Within r2SCAN+U, orthorhombic lanthanum iron oxide (Pnma, #62) is found to have a bulk modulus of 176 GPa. Measurements on LaFeO3 (Pnma) find a bulk modulus of 170 GPa (powder, 290 K, high-pressure neutron diffraction to 5.5 GPa). Nd₃SbTe₃ (P2₁3, #198) was studied in DFT (PBEsol), where its bulk modulus equals 62 GPa. MoCo₁₅Sr₈O₃₂ (Pm, #6) was studied in r2SCAN+U, where its bulk modulus equals 87 GPa. DySbO₃ (Pnma, #62) was studied in DFT (r2SCAN), where its bulk modulus equals 115 GPa.